{"formula": "TaNb3C2N2", "sg": "Pm", "xc": "r²SCAN", "average DOS within approximately ±0.2 eV of the Fermi level [states/eV per atom]": 0.505}
{"formula": "cubic lead zirconate (PbZrO3)", "sg": "#221", "xc": "GGA-PBE", "remark": "doubtful", "directionally averaged hole effective mass (harmonic mean) [m_0]": 1.645}
{"formula": "monoclinic Sr2CoB2O6", "sg": "#14", "xc": "PBE+U", "formation energy per atom [eV atom⁻¹]": -2.83}
{"formula": "trigonal Pd2Te2SeS", "sg": "#156", "xc": "PBE+D3(BJ)", "formation energy per atom [eV atom⁻¹]": -0.33}
{"formula": "hexagonal BiNbSe4", "sg": "#187", "case": "under biaxial strain of -2.4% in the (0001) plane", "xc": "PBE+D3(BJ)", "average DOS within approximately ±0.2 eV of the Fermi level [states/eV per atom]": 0.835, "energy relative to the unstrained structure [meV/atom]": 9.505, "avg. in-plane stress (+ = tension) [GPa]": -2.829}
{"formula": "rock-salt hafnium nitride", "xc": "GGA-PBEsol", "bulk modulus K [GPa]": 294, "experimental value": "bulk modulus = 306 GPa (rock salt)"}
{"formula": "chalcopyrite MgSiN2", "sg": "I-42d", "case": "+1.6% uniaxial strain along [001]", "xc": "HSE06", "theoretical smallest direct gap [eV]": 4.964, "experimental value": "MgSiN2 (Pna21): smallest direct gap = 6.35 eV (film, optical transmittance)"}
{"formula": "phenacite-type germanium nitride", "case": "under biaxial strain of +2% in the (0001) plane", "xc": "HSE06@PBE", "theoretical Eg [eV]": 3.08}
{"formula": "rhombohedral IGZO (InGaZnO4)", "sg": "#160", "case": "under biaxial strain of +1.6% in the (0001) plane", "xc": "PET-OMAD-S (machine-learned potential)", "average volume per atom [Å³ per atom]": 11.9}
{"formula": "trigonal Ag2CuSn", "sg": "#156", "xc": "LDA", "average DOS within approximately ±0.2 eV of the Fermi level [states/eV per atom]": 0.354}
{"formula": "tetragonal YSc2AlN4", "sg": "#119", "xc": "GGA-PBE", "average volume per atom [Å³ per atom]": 11.8}
{"formula": "yttrium monochloride (YCl)", "case": "two-dimensional structure, +1.2% equibiaxial in-plane strain", "xc": "GGA-PBEsol", "electron work function [eV]": 4.67}